How well do first-principles methods describe CsFe2Sb2 (I4/mmm)?

Lattice constant a
- lab: 4.074 Å
- calculated, GGA-PBEsol: 3.595 Å

Volume
- lab: 24.62 Å³/atom (diffraction)
- calculated, GGA-PBEsol: 24.02 Å³/atom

Lattice constant c
- lab: 14.838 Å (diffraction)
- calculated, GGA-PBEsol: 18.59 Å